CaCu2O3 (Cmmm) was studied in r2SCAN+U, where its net magnetization equals 0.0 μ_B/atom.
Within r²SCAN, CaZnP2 (P21/m) is found to have a computed band-gap energy of 0.2 eV.
monoclinic Ag₂PdO₃ (C2/m, no. 12) was studied in r²SCAN, where its phononic thermal conductivity κph parallel to the crystallographic a axis at 300 K from the BTE at the r2SCAN level equals 2.12 W m⁻¹ K⁻¹, its lattice contribution to the thermal conductivity along b at 300 K (Boltzmann transport, r2SCAN meta-GGA) equals 6.25 W m⁻¹ K⁻¹, its c-axis phonon thermal conductivity κph at T = 300 K (Boltzmann transport equation, r²SCAN meta-GGA) equals 2.41 W m⁻¹ K⁻¹, its MFP below which phonons contribute 50% of κ_lat at 300 K (r²SCAN, BTE) equals 6.5 nm, its Tr(κL)/3 of the isotopically pure material at 300 K (BTE, r2SCAN functional) equals 3.62 W m⁻¹ K⁻¹ and its four-phonon contribution to the total scattering rate of heat-carrying phonons at 300 K (BTE, r2SCAN) equals 14.7 %.
Pb4Cu2Se5 (P-3m1) was studied in r²SCAN, where its net magnetization equals 0.0 μ_B/atom.
CaWN2 (P21/m) was studied in r2SCAN, quasi-harmonic to first order, where its average linear CTE at 300 K (r2SCAN) equals 7.2 10⁻⁶/K, its r²SCAN mean coefficient of linear thermal expansion (CLTE) between 300 and 1000 K equals 8.5 10⁻⁶/K, its mode-averaged Grüneisen parameter at 300 K calculated with the r²SCAN functional equals 1.65 and its constant-volume thermal pressure coefficient at 300 K from the r2SCAN functional equals 4.53 MPa/K.
Within HSE, BP (P63mc) is found to have a computed direct gap Eg^dir of 4.01 eV, a crystallographic density Dx of 3.00 g/cm³ and a decomposition energy ΔEd (compound minus competing phases) of -300 meV atom⁻¹. In the lab, BP (F-43m) shows a smallest direct gap of 4.25 eV (film, photo- and electroreflectance). In the lab, BP (sphalerite, F-43m) shows a density of 2.9 g/cm³ (low-temperature form).
Within DFT-LDA, orthorhombic Hf₂RhIr (Cmcm, no. 63) is found to have a V/N of 17 Å^3/atom.
Within r²SCAN, monoclinic Mg₂ZnS₃ (Cc, no. 9) is found to have a V/N of 22 Å^3/atom.